[GGA-PBE] BiSbSe3, nanosheet: electron affinity = 5.05 eV
[r²SCAN] InGaP2 [Cm], at 1 GPa: calculated band gap = 1.65 eV [experiment: InGaP2 (alloy, F-43m) at ambient pressure: band gap = 1.9 eV (295 K)]
[PBE+U] MnMg2Cs3F9 [P63/mmc]: lattice constant a = 6.212 Å, lattice constant c = 14.86 Å
[GGA-PBEsol] ordered W0.5Mo0.5O3 [P4cc], +2% biaxial strain in the (110) plane: volume = 14.2 Å³ per atom
[GGA-PBEsol] LT-PtTiGe, +1.6% biaxial strain in the (001) plane, other dimensions held: mean distance to the nearest neighbour = 2.590 Å, shortest distance from Pt to its first shell of neighbours = 2.590 Å, longest distance from Pt to its first shell of neighbours = 2.590 Å
[r²SCAN] KYS2 [R-3m], on the lattice of KBiS2: calculated smallest direct gap = 3.497 eV
[GFN1-xTB (tight binding)] Al2InP3 [Pmm2], -2.4% biaxial strain in the (010) plane: volume = 22.4 Å³ per atom
[LDA (VWN)] PtSbSe3 [C2/m]: density of states within about 0.2 eV of the Fermi level = 0.438 states/eV per atom
[GGA-PBE] Sn7C [P-43m], -3% biaxial strain in the (001) plane: density of states within about 0.2 eV of the Fermi level = 0.347 states/eV per atom, energy relative to the unstrained cell = 7.733 meV/atom, mean in-plane stress, positive in tension = -1.436 GPa
[PET-OMAD-S (machine-learned potential)] rock-salt TiN [Fm-3m]: formation energy = -1.97 eV per atom [experiment: formation enthalpy = -338.1 kJ/mol (cubic, 298 K)]
[LDA] Sn2Ge3C3 [Pm] (remark: doubtful: it relaxed to a cell whose proportions differ from the given one's by over 8%): formation energy = 0.76 eV per atom
[LAK] PbSi3C2Ge2 [Pm]: calculated smallest direct gap = 0.344 eV